According to DFT (PBEsol), fluorite-type SrCl2 (-4.5% equibiaxial strain in (001)) has a theoretical density of 3.392 g/cc, an average distance from each atom to its closest neighbor of 2.936 angstrom, a shortest Cl–X distance (X in the first shell) of 2.936 angstrom, a longest Cl–X distance (X = first-shell neighbor) of 2.936 angstrom and an out-of-plane strain normal to (001) of 2.970 %. When unstrained SrCl2 (cubic, Fm-3m) is measured, the density is 3.052 g/cm³ (298 K). According to r2SCAN meta-GGA, orthorhombic BaO2 (Cmcm, No. 63) has a lowest zone-center optical phonon frequency (negative if imaginary) of 92.46 cm^-1. According to DFT (PBEsol), cubic Y2ZnIn (Fm-3m, No. 225) (+1.5% equibiaxial strain in (110)) has a density of states N(E) averaged over approximately EF ± 0.2 eV of 0.746 states/eV per atom, a mean Fermi velocity ⟨vF⟩ of 3.114 10⁵ m/s, a strain-induced change in total energy of 4.416 meV/atom and a mean in-plane stress (negative in compression) of 1.945 GPa. At the DFT (PBEsol) level, Cu3Au-type TiIr3 ((001) in-plane biaxial strain of +2%, no out-of-plane cell relaxation) shows a lowest zone-center optical phonon frequency (negative if imaginary) of 119.6 cm^-1. At the r²SCAN+rVV10 level, Fe2CoSi (C2/m) shows a volume per atom of 11.1 Å^3/atom. At the BEEF-vdW level, SrPtSi3 (I4mm) (at 5 GPa) shows a volume per atom of 17.9 Å^3/atom. According to HSE06 hybrid DFT, In2B3AsBi4 (R3m) has a density of states N(E) averaged over approximately EF ± 0.2 eV of 0.314 states/eV per atom. At the DFT (PBEsol) level, monoclinic Cd3HgSTe3 (Pm, No. 6) (pressurized to 3 GPa) (remark: without LO-TO splitting) shows a highest Γ-point phonon frequency of 271 cm^-1. According to EAM (force field), tetragonal AlAg2 (I4/mmm, No. 139) (remark: doubtful: it relaxed to a cell whose proportions differ from the given one's by over 8%) has a volume per atom of 17.5 Å^3/atom. According to r2SCAN meta-GGA, orthorhombic TiSiC2 (Pmn21, No. 31) has a ΔHf of -0.26 eV/atom. According to Stillinger-Weber (force field), orthorhombic Zn2HgTe3 (I212121, No. 24) has a lowest zone-center optical phonon frequency (negative if imaginary) of -36.73 cm^-1. At the TASK level, hexagonal KBrI2 (P63/mmc, No. 194) (remark: doubtful) shows a harmonic mean of the directional hole effective masses of 2.034 m₀. According to r²SCAN+rVV10, tetragonal MgGa2GeN4 (I-42m, No. 121) has a harmonic mean of the directional hole effective masses of 0.555 m₀. According to PET-OMat-S (machine-learned potential), rhombohedral Cd3Zn4Se7 (R3m, No. 160) has a ΔHf of -0.65 eV/atom. At the HSE06 hybrid DFT level, rhombohedral VPbO2 (R-3m, No. 166) (+1% [11-20] uniaxial strain) (remark: doubtful: the cells may be in different spin or electronic states, so their differences needn't come from the stated change) shows a density of states N(E) averaged over approximately EF ± 0.2 eV of 0.100 states/eV per atom, a spin polarization ratio near the Fermi energy of 24.72 %, a strain-induced change in total energy of -5.918 meV/atom and a stress along the uniaxial loading direction (positive for tension) of -1.216 GPa. At the r²SCAN+D3(BJ)-ATM level, triclinic BaCu2TiS3Se (P1, No. 1) shows a volume per atom of 23.1 Å^3/atom. According to DFT (PBEsol), tetragonal LaCuZnAl2 (I-4m2, No. 119) (remark: without LO-TO splitting) has a highest Γ-point phonon frequency of 340 cm^-1. According to r2SCAN meta-GGA, trigonal ScCuS2 (P3m1, No. 156) has a static dielectric constant ε0 of 18.0. At the r2SCAN meta-GGA level, trigonal Zr3VIn2C2 (P3m1, No. 156) shows an e-ph resistivity at 300 K (I ∥ ab) of 22.04 micro-ohm cm, an e-ph resistivity at 300 K (I ∥ c) of 81.00 micro-ohm cm, a total EPC strength λ of 0.236 and a conduction-electron mean free path at 300 K of 12.00 nm. At the PET-MAD-S 1.6 (machine-learned potential) level, monoclinic CaZnSi (C2/m, No. 12) shows a VRH shear modulus G of 43.48 GPa, a Young's modulus (Voigt–Reuss–Hill average) of 106.2 GPa, a Poisson's ratio (Voigt–Reuss–Hill average) of 0.221, a vL (polycrystal) of 5.683 km s⁻¹, a transverse elastic wave velocity in the polycrystal of 3.403 km s⁻¹ and a ΘD (elastic) of 415.2 K. At the r2SCAN meta-GGA level, Na2BeGeSe3S (P1) shows a theoretical density of 3.538 g/cc, an average distance from each atom to its closest neighbor of 2.342 angstrom, an average distance between Se and its 2 nearest neighbours of 2.306 angstrom and an average distance between S and its 2 nearest neighbours of 2.163 angstrom. At the DFT-LDA level, rhombohedral GeBi2STe3 (R3m, No. 160) shows a computed electronic band gap of 0.23 eV. At the PET-MAD-S 1.6 (machine-learned potential) level, tetragonal Fr2KAsH2F4 (I4/mmm, No. 139) shows a bulk modulus B of 28 GPa. According to AM05, NbTa2W3 (P2/m) has a computed electronic band gap of 0.00 eV. According to r2SCAN meta-GGA, tetragonal LaCu2Zn2 (I4/mmm, No. 139) (+1% equibiaxial strain in (110)) has a volume per atom of 18.1 Å^3/atom. According to MS-B86bl, tetragonal HfMnAu4 (P4/mmm, No. 123) (pressurized to 16 GPa) has a density of states N(E) averaged over approximately EF ± 0.2 eV of 0.371 states/eV per atom, a spin polarization ratio near the Fermi energy of 18.68 % and a maximum local spin moment of 3.998 μ_B. At the HSE06+D3(BJ) level, ZrSnPt3Se10 (P3m1) shows a ΔHf of -0.68 eV/atom. At the DD-r²SCANH level, 2H-SnS2 (-1.5% equibiaxial strain in (0001)) shows a computed lowest direct bandgap of 3.030 eV. Experimentally, unstrained SnS2 (P-3m1) has a smallest direct gap of 2.88 eV (optical measurement). According to SG4, tetragonal Al3PAs2 (I-4m2, No. 119) (-2% equibiaxial strain in (001)) has a strain-induced change in total energy of 6.472 meV/atom and a mean in-plane stress (negative in compression) of -2.382 GPa. According to r2SCAN meta-GGA, Mo2N (R-3m) (at 8 GPa) has a density of states N(E) averaged over approximately EF ± 0.2 eV of 0.527 states/eV per atom and a mean Fermi velocity ⟨vF⟩ of 4.170 10⁵ m/s. According to CHGNet 0.3.0 (machine-learned potential), tetragonal NaLiCdTiO4 (I-4, No. 82) ((001) in-plane biaxial strain of +3%, no out-of-plane cell relaxation) has a strain-induced change in total energy of 9.065 meV/atom and a mean in-plane stress (negative in compression) of 3.231 GPa. According to MS1, cubic Sc6AlGaN2 (Fm-3m, No. 225) has a ΔHf of -1.14 eV/atom.